Calculated properties

K₅AuI₄ (I4/mmm) by SevenNet-l3i5+D3(BJ) (machine-learned potential) → elastic modulus C44 1.13 GPa, VRH Poisson's ratio 0.365, polycrystalline longitudinal sound velocity 2.260 km s⁻¹, transverse acoustic velocity vT in polycrystalline form 1.042 km s⁻¹, elastic Debye temperature θD 100.7 K
TaNb₄Ga₃ (I4/mcm) by PET-OMAD-S (machine-learned potential) → elastic modulus C44 61.38 GPa, VRH Poisson's ratio 0.273, polycrystalline longitudinal sound velocity 5.400 km s⁻¹, transverse acoustic velocity vT in polycrystalline form 3.017 km s⁻¹, elastic Debye temperature θD 392.9 K
Ni₂AuInSb (P3m1) by MACE-MPA-0 (machine-learned potential) → elastic modulus C44 37.46 GPa, VRH Poisson's ratio 0.337, polycrystalline longitudinal sound velocity 3.877 km s⁻¹, transverse acoustic velocity vT in polycrystalline form 1.923 km s⁻¹, elastic Debye temperature θD 247.6 K
PtCu₆ (R-3) by EAM (force field) → elastic modulus C44 49.73 GPa, ω_max(Γ) of the simulation cell 267.3 1/cm, VRH Poisson's ratio 0.324, polycrystalline longitudinal sound velocity 4.355 km s⁻¹, transverse acoustic velocity vT in polycrystalline form 2.220 km s⁻¹, elastic Debye temperature θD 326.6 K
CsMnBr₃ (P6₃/mmc) by HISS (remark: not the ground state) → elastic modulus C44 0.38 GPa, largest on-site spin moment 4.690 μB, VRH Poisson's ratio 0.370; vs experimental value: C44 = 2.9 GPa (single crystal, 298 K, ultrasonic phase comparison), ordered moment = 3.3 μB (for Mn, neutron diffraction)
CdHg₄Se₂Te₃ (I-4m2) by MACE-MPA-0 (machine-learned potential) → elastic modulus C44 19.23 GPa, VRH Poisson's ratio 0.339, polycrystalline longitudinal sound velocity 2.801 km s⁻¹, transverse acoustic velocity vT in polycrystalline form 1.382 km s⁻¹, elastic Debye temperature θD 141.8 K
TeP₂O₆F₂ (P-3) by SevenNet-l3i5+D3(BJ) (machine-learned potential) → elastic modulus C44 15.63 GPa, VRH Poisson's ratio 0.205
SrCaZrPbO₆ (R3) by SevenNet-l3i5 (machine-learned potential) → elastic modulus C44 54.54 GPa, ω_max(Γ) of the simulation cell 677.8 1/cm, mixing enthalpy with respect to R3 Ca₂ZrPbO₆ and R3 Sr₂ZrPbO₆ 9.225 meV atom⁻¹, VRH Poisson's ratio 0.301, polycrystalline longitudinal sound velocity 5.683 km s⁻¹, transverse acoustic velocity vT in polycrystalline form 3.034 km s⁻¹